Calculated properties

With vdW-DF-cx, we obtain for NbRu3Ni2Al4 (space group #38) an electronic DOS in a window of about ±0.4 eV centered on the Fermi energy of 0.483 states/eV per atom.
Calculations on a lead-on-gallium substitution in B2 CoGa (space group #221) (1 in 16) with SevenNet-l3i5 (machine-learned potential) yield a substitution energy E_sub of 2.36 eV.
Calculations on a potassium-on-bismuth substitution (site 2 of 2) in bismuth tantalate (space group #2) (1 in 4) with PBEsol yield a calculated largest gap near E_F of 2.165 eV and a calculated highest occupied to lowest unoccupied eigenvalue gap of 0.401 eV. In the lab, undoped BiTaO4 (P-1) shows a band gap of 2.77 eV (powder, UV-visible diffuse reflectance).
Calculations on Ir substituting for Pt (site 1 of 3) in PtS (space group P42/m) (1 in 16) with r2SCAN yield a net spin magnetic moment per cell of 1 Bohr magnetons and a largest local spin magnetic moment μ_spin of 0.635 Bohr magnetons.
With HSE06, we obtain for a neutral vacancy on the tungsten sublattice (site 2 of 3) in ordered W0.875Mo0.125 (space group #166) (32-atom cell) (remark: doubtful) an electronic DOS in a window of about ±0.4 eV centered on the Fermi energy of 0.330 states/eV per atom.
With LDA, we obtain for the (101) face of PdIn4 (space group #125) (8.5 Å film) a vacuum work function of 4.40 eV.
Calculations on a zinc-on-copper substitution in MgAgCu (space group #129) (1 in 8) with LDA yield an electronic DOS in a window of about ±0.4 eV centered on the Fermi energy of 0.281 states/eV per atom.
With HSE06, we obtain for the (010) face of ordered Mg0.75Zn0.25O (space group #8) (6.6 Å film) an E_vac − E_VBM of 6.55 eV.
Calculations on a neutral Ca vacancy in CaInN (space group P4/nmm) (24-atom cell, from the pure elements) with r2SCAN+D3(BJ) yield an energy of formation of 5.67 eV.
Calculations on GaMgBi2 (space group #123) with BEEF-vdW (remark: doubtful) yield an electronic DOS in a window of about ±0.4 eV centered on the Fermi energy of 0.477 states/eV per atom.
Calculations on PbMn2O6 (space group #162) with HSE06 (remark: not the ground state; doubtful) yield a calculated band gap of 1.72 eV.
Calculations on the (010) surface of Y3Sc2InN6 (space group Cmmm) (7.1 Å film) with HSEsol yield a calculated E_g^dir of 2.160 eV.
With PBEsol, we obtain for Nb3TaCo4Si4 (space group #25) an electronic DOS in a window of about ±0.4 eV centered on the Fermi energy of 0.869 states/eV per atom, a spin polarisation near the Fermi level of -6.52 % and a largest local spin magnetic moment μ_spin of 0.489 Bohr magnetons.
Calculations on the (10-11) surface of Cu3Al2 (space group R-3m) (9.3 Å film) with r2SCAN yield a specific surface energy of 1.39 J m⁻².
With PBEsol, we obtain for Tl substituting for In in Ag2InBSe4 (space group I-4) (1 in 4) a substitution energy E_sub of 0.87 eV.
Calculations on TiV2 (space group #194) with MEAM (force field) (remark: without LO-TO splitting) yield a maximum zone-center phonon frequency (no LO-TO splitting) of 332 cm⁻¹.
With LDA, we obtain for the (10-10) surface of Y2RuIn3 (space group P63/mmc) (10.0 Å film) (remark: doubtful: it includes the strain energy of another functional's geometry) a specific surface energy of 1.22 J m⁻².
With HSE06, we obtain for the (100) face of PdAuSn6Sb2 (space group #5) (5.8 Å film) (remark: doubtful: the cells may differ in a second way, such as a distortion that only some of them made, so their differences needn't come from the stated change) a vacuum work function of 3.93 eV.
Calculations on a neutral native magnesium interstitial in Mg7Al (space group #139) (40-atom cell) with HSE06 yield an electronic DOS in a window of about ±0.4 eV centered on the Fermi energy of 0.359 states/eV per atom.
With HSE06, we obtain for a scandium-on-zirconium substitution in ZrCu2Sn (space group #194) (1 in 8) an electronic DOS in a window of about ±0.4 eV centered on the Fermi energy of 0.142 states/eV per atom.
Calculations on Ba2InO4 (space group I4/mmm) with LDA yield a C33 of 185.8 GPa, a C44 of 39.46 GPa, a Poisson's ratio (Hill) of 0.298, a longitudinal sound velocity v_l (polycrystalline) of 4.989 km/s, a S-wave velocity of the polycrystalline material of 2.674 km/s and a Debye temperature derived from elastic moduli of 350.2 K.
With LDA, we obtain for a molybdenum-on-antimony substitution in tetradymite-type Sb2SeTe2 (space group #166) (1 in 14) (remark: doubtful: it includes the strain energy of another functional's geometry) a substitution energy E_sub of 1.27 eV.
Calculations on the (11-20) face of ordered Mg0.5Zn0.5S (space group #156) (5.8 Å film) with r2SCAN yield a specific surface energy of 0.58 J m⁻².
Calculations on a (100) film of HfTa2Al2 (about 11 Å thick (on the ordered crystal's own axes), with In for the outermost Al) with PBEsol yield a vacuum work function of 4.37 eV.
With r2SCAN+rVV10, we obtain for the (11-20) face of BaScIrO6 (space group #149) (10.6 Å film) a calculated band gap of 0.79 eV.
Calculations on the (100) surface of Ag3CuIn (space group Pnma) (3.5 Å film) with PBEsol yield an electronic DOS in a window of about ±0.2 eV centered on the Fermi energy of 0.466 states/eV per atom.
With optPBE-vdW, we obtain for a phosphorus-on-nitrogen substitution in Ca4Pd2N (space group #139) (1 in 5) an electronic DOS in a window of about ±0.4 eV centered on the Fermi energy of 0.447 states/eV per atom.
Calculations on an antimony-on-tin substitution (7-fold site) in Co3Sn7 (space group #229) (1 in 28) with HISS yield an electronic DOS in a window of about ±0.4 eV centered on the Fermi energy of 0.261 states/eV per atom.
With HSE06, we obtain for PtCuZn3 (space group C2/c) a calculated band gap of 0.00 eV.
Calculations on Rh15Ir2Pt19 (space group #2) (far pair) with r2SCAN yield an electronic DOS in a window of about ±0.4 eV centered on the Fermi energy of 1.479 states/eV per atom and an E_int of the pair (< 0 for attraction) of 0.001 eV.
With LDA, we obtain for Bi2TeSe2 (space group Cm) a V/N of 29.8 A^3/atom. In experiments on Bi2TeSe2 (R-3m), the volume is 29.43 Å³/atom (diffraction).
With MACE-MPA-0 (machine-learned potential), we obtain for a tellurium-on-phosphorus substitution in AgCu5P (space group #123) (1 in 4) (remark: doubtful: it relaxed to a cell whose proportions differ from the given one's by over 8%) a substitution energy E_sub of 1.20 eV.